* ScAlB2N4 (space group P3m1, #156): GGA-PBEsol (remark: without LO-TO splitting) maximum zone-center phonon frequency (no LO-TO splitting) 1145 cm^-1
* BaSi2 (space group P4132), on the lattice of SrSi2: PET-OMat-S (machine-learned potential) (remark: without LO-TO splitting) maximum zone-center phonon frequency (no LO-TO splitting) 391 cm^-1; vs observed: BaSi2 (orthorhombic, Pnma): highest zone-centre phonon = 486 cm⁻¹ (film, Raman microscopy)
* BaSrSbCl (space group P4/mmm): r2SCAN meta-GGA (remark: without LO-TO splitting) maximum zone-center phonon frequency (no LO-TO splitting) 127 cm^-1
* rock-salt TiN (space group Fm-3m): DFT-LDA (remark: without LO-TO splitting) maximum zone-center phonon frequency (no LO-TO splitting) 552 cm^-1